Calculated properties

crystal	symmetry	system	lab value	theory	remark	result
MoSe2	-	atomically thin sheet, in-plane εxx = εyy = +1.5%	-	PBE	-	average nearest-neighbor distance 2.554 Å; thickness excluding van der Waals radii 3.308 Å; minimum distance from Mo to its nearest neighbors 2.554 Å; longest center-to-vertex distance in the Mo coordination polyhedron 2.554 Å
Sn4SSe2Te	Pm	-	-	LAK	doubtful: it includes the strain energy of another functional's geometry	formation energy per atom -0.32 eV atom⁻¹
Al7PAs6	R3m	uniaxial strain ε = +1.2% along [0001]	-	PBE	-	unit-cell edge length a 4.019 Å; lattice constant c 69.87 Å; crystallographic density Dx 3.412 g cm⁻³; average nearest-neighbor distance 2.462 Å; minimum distance from As to its nearest neighbors 2.474 Å; longest center-to-vertex distance in the As coordination polyhedron 2.497 Å
Pt3Cd3In2	Pmm2	-0.5% uniaxial strain along [010]	-	MACE-MPA-0 (machine-learned potential)	-	strain energy Es 0.107 meV/atom; uniaxial tensile stress (negative in compression) -0.374 GPa
Fe4TiGeO8	I-4m2	-	-	PBE+U	-	formation energy per atom -2.11 eV atom⁻¹
SnO	F-43m	-	SnO (P4/nmm): volume 18.13 Å³/atom (296 K, diffraction)	rev-vdW-DF2	-	mean atomic volume 20.2 Å³ per atom
NiFe	R-3m	-	-	r2SCAN	doubtful: it includes the strain energy of another functional's geometry	formation energy per atom 0.16 eV atom⁻¹
Ti2TaMoSi4	Pmm2	-	-	PET-OMAD-S (machine-learned potential)	-	bulk modulus B 164 GPa
VSnS3Se	P3m1	-	-	PBE	-	magnetization M 0.18 μ_B/atom
CdHgZnS3	P3m1	-3.6% biaxial (0001) strain at constant perpendicular cell length	-	PBEsol	-	strain energy Es 29.60 meV/atom; average in-plane stress (tensile positive) -5.870 GPa
Ta2N	I41/amd	-	-	PBEsol	-	electronic DOS in a window of about ±0.2 eV centered on the Fermi energy 0.395 states/eV per atom
SrHg	Pm-3m	-	-	LDA	without LO-TO splitting	highest optical phonon frequency at Γ 95 cm-1
Ga6Al2SbAs7	P3m1	-	-	MACE-MPA-0 (machine-learned potential)	-	lowest zone-center optical phonon frequency (negative if imaginary) 26.44 cm-1
39R-SiC	-	+3% biaxial (11-20) strain at constant perpendicular cell length	-	EDIP (force field)	-	strain energy Es 31.97 meV/atom; average in-plane stress (tensile positive) 15.88 GPa
GaAl3As4	Pmm2	-	-	PBEsol	-	mean atomic volume 23.0 Å³ per atom
InGaAlP3	P3m1	-2.25% axial strain along [1-100] at fixed cross-section	-	GFN1-xTB (tight binding)	-	strain energy Es 4.495 meV/atom; uniaxial tensile stress (negative in compression) -2.824 GPa
Tl2Y2S3O	Pm	under biaxial strain of +2% in the (001) plane	-	PBEsol	-	hole effective mass (harmonic mean over directions) 0.419 mₑ; strain energy Es 6.036 meV/atom; average in-plane stress (tensile positive) 2.067 GPa
TeSe5	C2	+2.4% biaxial strain in the (001) plane, other dimensions held	-	PBE+D3(BJ)	-	electron effective mass m* 0.10 mₑ
Cu4O3	I41/amd	-	Cu4O3 (paramelaconite, I41/amd): optical gap 1.75 eV (298 K, approximate, sputtered film, direct allowed transition assumed, Tauc plot)	LDA	-	calculated E_gap 0.00 eV
YAlO3	R-3	-	-	PBE	doubtful	electron effective mass m* 0.59 mₑ
ZrSSe	P3m1	-	-	SevenNet-0+D3(BJ) (machine-learned potential)	-	mean atomic volume 22.8 Å³ per atom
AgTaO3	R-3c	-	-	r2SCAN	-	direction-averaged optical dielectric constant 5.941; mean long-wavelength refractive index 2.438; birefringence Δn (ne − no) -0.003
LiSbO2	R-3m	-	-	PBE	-	mean atomic volume 12.9 Å³ per atom
ZrNi2	Fd-3m	-	a = 6.915 Å (diffraction)	PBE	-	unit-cell edge length a 6.970 Å; crystallographic density Dx 8.184 g cm⁻³; average nearest-neighbor distance 2.606 Å
Hf5Ge3	P63/mcm	under biaxial strain of -1% in the (10-10) plane	-	PBE	-	electronic DOS in a window of about ±0.4 eV centered on the Fermi energy 0.503 states/eV per atom; strain energy Es 3.348 meV/atom; average in-plane stress (tensile positive) -2.685 GPa
Sr2SnS4	Ama2	-2.4% biaxial strain in the (010) plane	-	WC	-	calculated E_gap 2.47 eV
TiNbN2	R-3m	-	-	PBEsol	-	electronic DOS in a window of about ±0.2 eV centered on the Fermi energy 0.408 states/eV per atom; mean carrier speed at the Fermi energy 7.401 10⁵ m/s
ZrMnAuIn	P4mm	-	-	PET-OMat-S (machine-learned potential)	-	VRH shear modulus G 19.34 GPa; Young's modulus (Voigt–Reuss–Hill average) 54.39 GPa; elastic stiffness constant C11 105.3 GPa; elastic stiffness constant C12 99.94 GPa; elastic stiffness constant C13 83.15 GPa; elastic stiffness constant C33 128.9 GPa
hexagonal BN	-	+2% axial strain along [11-20] at fixed cross-section	BN (hexagonal (layered), P63/mmc): smallest direct gap 6.42 eV (film, 300 K, photocurrent excitation spectroscopy)	rSCAN	-	calculated minimum direct band gap 4.013 eV
TaReSe3Te	P3m1	-	-	rev-vdW-DF2	-	formation energy per atom -0.31 eV atom⁻¹
SnGe2O6	C2	under biaxial strain of -1.2% in the (001) plane	-	TPSS	-	electron effective mass m* 0.41 mₑ
MgI2O6	P21	-	-	HSE06@PBE	-	calculated minimum direct band gap 4.878 eV